Calculated properties

With DFT (r2SCAN), we obtain for double perovskite Sr2CoTeO6 a highest spin magnetic moment among all atomic sites of 2.670 μB. In the lab, it shows an ordered moment of 2.15 μB (for Co, 2.9 K, neutron powder diffraction).
Calculations on Mn6Rh6NiGa2 (Fd-3m) with DFT (PBE) yield a highest spin magnetic moment among all atomic sites of 3.530 μB.
With DFT (r2SCAN), we obtain for perovskite TlMnF3 (+0.75% strain applied along the [001] axis) a highest spin magnetic moment among all atomic sites of 4.578 μB, an E_strained − E_unstrained of 0.180 meV per atom and a uniaxial stress (tension positive) of 0.678 GPa. In experiments on unstrained TlMnF3 (cubic perovskite, Pm-3m), the ordered moment is 4.9 μB (for Mn, 4.2 K, neutron diffraction).
Calculations on V3RhSi2Ge (Pnma) with DFT (PBE) yield a highest spin magnetic moment among all atomic sites of 0.000 μB.